First-principles data

Task: estimate the PBE+U result for TaGaMnO5 (C2/c).
Answer: a 6.421 Å, lattice constant b 9.215 Å, c 7.441 Å and β (conventional cell) 113.2 degrees

Task: estimate the DFT (r2SCAN) result for SnTiBa2O6 (P4/mmm) (-1% isotropic strain within the (001) plane).
Answer: calculated electronic band gap 2.27 eV

Q: What does DFT (PBE) give for a sheet of BiSbSe3?
A: The average nearest-neighbor distance ⟨d_NN⟩ is 2.883 Å, the vertical distance between the top and bottom atoms is 6.976 Å, the a is 4.121 Å and the Se-site bond distance averaged over the first neighbor shell is 2.954 Å.

In the lab, SnCa (base-centered orthorhombic Cmcm) shows a = 4.81, b = 11.54, c = 4.35 Å (single crystal, single-crystal X-ray diffraction, on the paper's own axes).
Task: estimate the DFT (PBE) result for SnCa (Cmcm) (uniaxial [001] strain of -2%).
Answer: a 4.844 Å, lattice constant b 11.66 Å, c 4.303 Å, mass density 4.340 g/cm³, average nearest-neighbor distance ⟨d_NN⟩ 3.098 Å and minimum first-shell distance around Ca 3.262 Å

Q: What does DFT (PBEsol) give for Hg3S2Te (P3m1) (on the lattice of Cd3S2Te)?
A: The elastic stiffness coefficient c44 is 9.47 GPa, the Poisson's ratio from the Hill-averaged bulk and shear moduli is 0.402, the speed of sound (longitudinal, polycrystalline) is 3.051 km/s, the transverse acoustic velocity v_T in polycrystalline form is 1.237 km/s and the Debye temperature from elastic wave velocities is 137.8 K.

Q: What does DFT (PBE) give for HfTiZr2O8 (I-42m) (-1.5% biaxial strain in the (110) plane)?
A: The a is 5.074 Å, the c is 10.35 Å, the mass density is 6.693 g/cm³, the average nearest-neighbor distance ⟨d_NN⟩ is 1.988 Å, the minimum first-shell distance around O is 1.847 Å and the longest O–neighbour distance in the first coordination sphere is 2.211 Å.

Q: What does DFT (PBEsol) give for AlMn2ErAs (I4mm)?
A: The net magnetization is 1.31 μB per atom.

Task: estimate the DFT (PBE) result for TiCr2Ge6 (C222) (-4.5% biaxial strain in the (001) plane).
Answer: V/N 13.9 Å³ per atom